fcc Ag
functional: PET-OMat-S (machine-learned potential)
volume: 17.9 Å³/atom
lab value: volume = 17.05 Å³/atom (293 K, diffraction)

Ti2Ta3N5 (space group R-3m), at 20 GPa
functional: MACE-MPA-0 (machine-learned potential)
volume: 9.6 Å³/atom

bcc Fe (space group Im-3m)
functional: PBE
volume: 11.5 Å³/atom
lab value: volume = 11.78 Å³/atom (diffraction)

ZnSnSb2 (space group I-42d), -0.8% uniaxial strain along [001]
functional: PET-MAD-S 1.6 (machine-learned potential)
volume: 31.3 Å³/atom

Ca3MgF8 (space group Cmmm), -2% biaxial strain parallel to (010)
functional: PBE
volume: 12.7 Å³/atom

YNbO4 (space group P2_1/c)
functional: PBEsol
volume: 13.0 Å³/atom
lab value: YNbO4 (C2/c): volume = 12.36 Å³/atom (diffraction)

ordered W0.5Mo0.5O3 (space group P4/nmm), at 5 GPa
functional: PBE
volume: 13.9 Å³/atom

cubic Laves phase SrAl2
functional: r²SCAN
volume: 23.4 Å³/atom

Nb5C2N3 (space group R-3m)
functional: r²SCAN
volume: 11.0 Å³/atom

BaSrTi2O6 (space group Cm), +1.5% biaxial strain in the (001) plane
functional: PBE
volume: 13.0 Å³/atom

Na3GdI6 (space group C2)
functional: PBE+U
volume: 41.6 Å³/atom

ordered W0.75Mo0.25O3 (space group Amm2), [100] axis strained uniaxially by -2%
functional: PBEsol
volume: 13.9 Å³/atom

LiPt7 (space group Fm-3m), [110] axis strained uniaxially by -0.8%
functional: PET-OMat-S (machine-learned potential)
volume: 15.1 Å³/atom
lab value: unstrained LiPt7 (Fm-3m): volume = 14.41 Å³/atom (diffraction)

Cs4PbSnSe6 (space group Cm), +1% biaxial strain in the (001) plane
functional: LDA
volume: 37.5 Å³/atom

rhombohedral LiNbO3 (space group R3c)
functional: PBE
volume: 10.9 Å³/atom
lab value: volume = 10.62 Å³/atom (diffraction)

ordered Si0.5Ge0.5 (space group R3m)
functional: GFN1-xTB (tight binding)
volume: 23.1 Å³/atom